α-lithium praseodymium tungstate; DFT (r2SCAN); formation enthalpy: -2.73 eV atom⁻¹
PdCd₈Zn₇Si₁₆P₃₂ [I4̄]; DFT (r2SCAN); formation enthalpy: -0.32 eV atom⁻¹
Sc₃PN [Cmcm]; r2SCAN+rVV10; formation enthalpy: -1.59 eV atom⁻¹
CuCdGaTe₃ [Cm]; r2SCAN+rVV10; formation enthalpy: -0.36 eV atom⁻¹
scandium phosphide [P6₃/mmc]; DFT (r2SCAN); formation enthalpy: -1.64 eV atom⁻¹ [expt.: ScP (Fm-3m): formation enthalpy -1.78 eV/atom (298 K, Knudsen effusion at 1767-2209 K)]
Bi₂SnS₄ [R3̄m]; r2SCAN+rVV10; formation enthalpy: -0.42 eV atom⁻¹
Zn₄BeS₅ [I4̄m2]; r2SCAN+rVV10; formation enthalpy: -1.01 eV atom⁻¹
HgBeTe₂ [I4̄2d]; DFT (r2SCAN); formation enthalpy: -0.31 eV atom⁻¹
Au₂Cd₃ [P3̄m1]; DFT (r2SCAN); formation enthalpy: -0.22 eV atom⁻¹
Sr₁₂ZnCo₅Si₁₂O₄₂ [P1]; r2SCAN+U; formation enthalpy: -3.04 eV atom⁻¹
Zr4CN [I41md]; DFT (r2SCAN); formation enthalpy: -1.04 eV atom⁻¹
CaNi₂Zn₃ [P6/mmm]; r2SCAN+rVV10; formation enthalpy: -0.28 eV atom⁻¹
La₄P₃Se [Cmmm]; r2SCAN+rVV10; formation enthalpy: -1.99 eV atom⁻¹
Cs₃TiTe₃ [C2/m]; r2SCAN+rVV10; formation enthalpy: -1.19 eV atom⁻¹
Ti₆Mn₅Al [Immm]; DFT (r2SCAN); formation enthalpy: -0.16 eV atom⁻¹
Sc₃FeSi₃ [C2/m]; DFT (r2SCAN); formation enthalpy: -0.76 eV atom⁻¹
Y₂Pd₃Ga₄ [Cmce]; DFT (r2SCAN); formation enthalpy: -0.80 eV atom⁻¹
Sr₁₅Co₈SnNb₈O₄₈ [C2]; r2SCAN+U; formation enthalpy: -2.73 eV atom⁻¹
Ti₈Si [I4/mmm]; DFT (r2SCAN); formation enthalpy: -0.16 eV atom⁻¹
cubic hafnium monoboride, spin polarisation off; DFT (r2SCAN); formation enthalpy: -0.48 eV atom⁻¹ [expt.: HfB (phase not stated): formation enthalpy -47 kcal/mol (298 K)]
Ti₃ZnC₂ MAX phase; DFT (r2SCAN); formation enthalpy: -0.78 eV atom⁻¹
Nd2Be2GeO7 [P-421m]; DFT (r2SCAN); formation enthalpy: -3.08 eV atom⁻¹
Ta₃Se₄ [R3̄]; r2SCAN+rVV10; formation enthalpy: -0.73 eV atom⁻¹
gamma-GaSe [R3m]; r2SCAN+rVV10; formation enthalpy: -0.68 eV atom⁻¹ [expt.: GaSe (phase not stated): formation enthalpy -158.99 kJ/mol (298 K)]
Ta3Ru3Pt2 [Pmmm]; DFT (r2SCAN); formation enthalpy: -0.53 eV atom⁻¹
Sc₃RhO₆ [R3̄]; r2SCAN+rVV10; formation enthalpy: -3.17 eV atom⁻¹
BaMg₆Zn₄ [P6̄m2]; DFT (r2SCAN); formation enthalpy: -0.15 eV atom⁻¹
Ca3ZnMnO6 [R-3c]; DFT (r2SCAN); formation enthalpy: -2.68 eV atom⁻¹
bismuth magnesium titanate [R3]; r2SCAN+rVV10; formation enthalpy: -2.32 eV atom⁻¹
defect chalcopyrite CdGa2Te4 [I-4]; HSE06+D3; formation enthalpy: -0.43 eV atom⁻¹
Nb₅C₂ [C2/c]; DFT (r2SCAN); formation enthalpy: -0.42 eV atom⁻¹
Sr₂MnZrO₆ [Fm3̄m]; hybrid DFT (HSE06); formation enthalpy: -2.86 eV atom⁻¹